{"compound": "(11-20) HgGeS surface", "space_group": "P3m1, No. 156", "system": "7.1 Å film", "method": "r2SCAN meta-GGA", "E_vac − E_VBM [eV]": 5.51}
{"compound": "Zr4HfInN4", "space_group": "Cm, No. 8", "method": "r2SCAN meta-GGA", "average DOS within approximately ±0.4 eV of the Fermi level [states/eV per atom]": 0.472, "mixing enthalpy with respect to C2/m InHf5N4 and C2/m InZr5N4 [meV per atom]": -8.869}
{"compound": "AgGaP2Se6", "space_group": "P-31c", "method": "HSE06+D3", "a [angstrom]": 6.372, "cell parameter along the c axis [angstrom]": 13.65, "theoretical density [g/cm³]": 4.935, "average nearest-neighbor distance ⟨dNN⟩ [angstrom]": 2.301, "mean interlayer distance [angstrom]": 6.827, "expt.": "a = 6.375, c = 13.32 Å (diffraction); AgGaP2Se6 (β, trigonal): density = 5.05 g/cm³ (calculated from lattice parameters, X-ray density)"}
{"compound": "Al5Ag3", "space_group": "P3m1, No. 156", "system": "point defect Zn_{Ag} (site 2 of 6), 16.7% Zn", "method": "GGA-PBEsol", "average DOS within approximately ±0.4 eV of the Fermi level [states/eV per atom]": 0.361}
{"compound": "(10-10) Fe3Zr2Si surface", "space_group": "P6_3/mmc, No. 194", "system": "8.5 Å film", "method": "r2SCAN+rVV10", "remark": "doubtful: it includes the strain energy of another functional's geometry", "surface formation energy [J/m^2]": 2.67}
{"compound": "(0001) ThCs2I6 surface", "space_group": "P-3m1, No. 164", "system": "13.7 Å film", "method": "HSE06 hybrid DFT", "average nearest-neighbor distance ⟨dNN⟩ [angstrom]": 3.286, "extent of the slab's atomic coordinates along the surface normal [angstrom]": 10.71, "minimum distance between any two atoms [angstrom]": 3.053}
{"compound": "Nb4Se3S5", "space_group": "Cm, No. 8", "method": "HSE06+D3(BJ)", "atomic volume [A^3/atom]": 18.6}
{"compound": "ZrSe2", "space_group": "P4/nmm, No. 129", "system": "point defect Sb_{Se} (8-fold site), 1 in 16", "method": "r2SCAN meta-GGA", "a [angstrom]": 4.269, "cell parameter along the c axis [angstrom]": 7.226, "mean dopant–neighbour distance over the 8 closest atoms [angstrom]": 2.947, "relative variation of the volume per atom [%]": 0.570}
{"compound": "Ru3HfC", "space_group": "Pm-3m, No. 221", "system": "neutral point defect Hf_{Ru}, 40-atom cell", "method": "r2SCAN meta-GGA", "average DOS within approximately ±0.4 eV of the Fermi level [states/eV per atom]": 0.350}
{"compound": "(001) Ca2BN2Cl surface", "space_group": "Pnma, No. 62", "system": "9.0 Å film", "method": "GGA-PBEsol", "electron affinity (EA) [eV]": 2.83}
{"compound": "Al2B4N5As", "space_group": "R3, No. 146", "system": "neutral point defect B_{i}, 48-atom cell", "method": "HSE06 hybrid DFT", "largest displacement magnitude among host-lattice atoms [angstrom]": 0.472}
{"compound": "InGaAl3As5", "space_group": "Cm", "system": "neutral As vacancy (site 2 of 5), 30-atom cell, from the pure elements", "method": "r2SCAN meta-GGA", "defect formation enthalpy ΔHf [eV]": 4.48}
{"compound": "Zn8IrMg3", "space_group": "P3m1, No. 156", "method": "HSE06 hybrid DFT", "average DOS within approximately ±0.4 eV of the Fermi level [states/eV per atom]": 0.231}
{"compound": "(111) L12 Rh3V surface", "system": "4.3 Å film", "method": "r2SCAN meta-GGA", "theoretical band gap Eg [eV]": 0.00}
{"compound": "ZnCd3O4", "space_group": "Pmn2_1, No. 31", "system": "point defect Sb_{Zn}, 1 in 4", "method": "PET-OMat-S (machine-learned potential)", "substitutional energy [eV]": 0.96}
{"compound": "CdCrF6", "space_group": "R-3", "method": "TASK", "largest local magnetic moment (spin contribution) [μB]": 2.131}